The (001) surface of V5B2HS in I4/mcm (another cut) was studied in r²SCAN, where its surface energy equals 2.04 J/m².
Within r²SCAN, Y2HfTa2Ge4 in P41 is found to have a shear modulus of 85 GPa and a Young's modulus of 210 GPa.
Within r²SCAN, trigonal Rb2Hf6Ti9C12O6 in P-31m is found to have a magnetic moment of 0.00 μB per atom.
Within r2SCAN+rVV10, Ca4PbS5 in I4/m is found to have a volume of 23.6 Å³ per atom.
Within r2SCAN+rVV10, 1T-HfSe2 in P-3m1 is found to have a formation energy of -1.54 eV per atom.
Within HSE, orthorhombic Cs2AgVTe4 in Fddd is found to have a calculated least direct gap of 1.24 eV and a calculated band gap with spin-orbit coupling of 1.09 eV.
monoclinic ordered CoSn0.5Ge0.5 in P21/c was studied in r²SCAN, where its formation energy equals 0.03 eV per atom.
The (31-4) surface of monoclinic MnAl2O5 in C2/c was studied in r²SCAN, where its surface energy equals 1.55 J/m².
Within r2SCAN+rVV10, trigonal ScGa2As2Te2 in P-3m1 is found to have a formation energy of -0.56 eV per atom.
Within r²SCAN, Ba4Nb9HO16 in P4/nmm is found to have a formation energy of -2.68 eV per atom.
Within r2SCAN+rVV10, tetragonal Li4RuH6 in P4/mnc is found to have a volume of 9.2 Å³ per atom.
Within r2SCAN+rVV10, LiOH·H2O in Ama2 is found to have a volume of 7.3 Å³ per atom. When LiH3O2 (C2/m) is measured, the volume is 7.59 Å³/atom (diffraction).
The (0001) surface of trigonal Ta7V12WS38 in P3 was studied in r²SCAN, where its adsorption energy of whole CH4 in r2SCAN equals -0.35 eV.
The (01-12) surface of rhombohedral Be5Se3F10 in R-3 was studied in r²SCAN, where its surface energy equals 0.46 J/m².
triclinic CsRe8Te8Se8Cl31 in P1 was studied in HSE06+D3, where its volume equals 26.9 Å³ per atom.
The (110) surface of tetragonal YVRu2 in P4/mmm was studied in r²SCAN, where its surface energy equals 1.68 J/m².
CsK3Sn2Cl8 in P1 was studied in r2SCAN+rVV10, where its formation energy equals -1.84 eV per atom.
monoclinic CuSnSi3As3 in Cm was studied in HSE, where its calculated band gap equals 0.00 eV.
Within r2SCAN+U, Cu2O3 in R-3c is found to have a magnetic moment of 0.00 μB per atom.
RbY3Hf2O9 in P21 was studied in r2SCAN+rVV10, where its formation energy equals -3.65 eV per atom.
Within r²SCAN, the (001) surface of monoclinic AcRhSi3 in C2/m is found to have a surface energy of 1.08 J/m².
Within GGA-PBEsol, tetragonal Ta4W18AsP in P4mm is found to have a magnetic moment of 0.00 μB per atom.
rhombohedral ordered Mg0.5Hg0.5Se in R-3m was studied in r²SCAN, where its volume equals 28.2 Å³ per atom.
MnP-type NiSi was studied in PBEsol, from the Fermi surface, where its mean plasma frequency equals 5.32 eV. In experiments on it, the plasma energy is 3.8 eV (Drude fit to optical constants).